Computed values

| formula | space group | case | method | remark | result | measured |
|---|---|---|---|---|---|---|
| CaY | Pm-3m | - | PET-MAD-S 1.6 (machine-learned potential) | without LO-TO splitting | top optical phonon 174 cm-1 | - |
| N2 Nb3 Ti1 | Imm2, No. 44 | - | AM05 | - | energy of formation -1.16 eV/atom | - |
| Rh | Fm-3m | - | GFN1-xTB (tight binding) | - | bulk modulus 194 GPa | bulk modulus = 270.4 GPa (measurement temperature between 1 and 300 K) |
| Mg1 O3 Sn2 | - | two-dimensional structure, +4% uniaxial strain along the shortest lattice vector | PET-OMAD-S (machine-learned potential) | - | energy relative to the unstrained cell 13.45 meV/atom; uniaxial stress, positive in tension 2.854 N/m | - |
| ordered Bi2S1.5Te1.5 | C2/m, No. 12 | - | r2SCAN+rVV10 | - | volume 31.4 Å³/atom | - |
| F1 O2 Ta1 | P42/mmc, No. 131 | -1.5% isotropic strain within the (001) plane | SCAN | - | calculated smallest direct gap 2.913 eV | unstrained F1 O2 Ta1 (Pm-3m): optical gap = 4.1 eV (powder, diffuse reflectance) |
| In2Au3Sb5 | R3m | - | DFT-PBE | - | density of states within about 0.2 eV of the Fermi level 0.635 states/eV per atom | - |
| Ga3AlO6 | R3 | -3% biaxial strain in the (0001) plane | DFT-PBE | - | calculated smallest direct gap 3.497 eV | Al0.5Ga1.5O3 (alloy, monoclinic beta, C2/m): band gap = 5.15 eV (film, XPS energy loss onset) |
| ordered Cd0.25Zn0.75Se | Cm, No. 8 | P = 12 GPa | DFT-PBE | - | lattice constant a 14.57 Å; lattice constant b 3.890 Å; lattice constant c 6.758 Å; density 6.063 g/cm³; mean distance to the nearest neighbour 2.382 Å; mean distance from the Se site to its 4 nearest neighbours 2.410 Å | - |
| Ca1 Co3 O12 Ti4 | Im-3, No. 204 | - | PBE+U | - | volume 10.5 Å³/atom | - |
| low cristobalite (SiO2) | - | - | DFT-PBEsol | - | shear modulus (Hill average) 39.54 GPa; Young's modulus (Hill average) 59.68 GPa; elastic constant C11 52.00 GPa; elastic constant C12 3.47 GPa; elastic constant C13 -8.10 GPa | shear modulus = 39.1 GPa (single crystal, Brillouin scattering), Young's modulus = 65.2 GPa (Hill average of Brillouin-scattering elastic constants), C11 = 59.4 GPa (Brillouin scattering), C12 = 3.8 GPa (single crystal, Brillouin scattering), C13 = -4.4 GPa (Brillouin scattering) |
| ScGaN2 | R-3m | - | GW (G0W0@PBE) | - | calculated band gap 2.61 eV | - |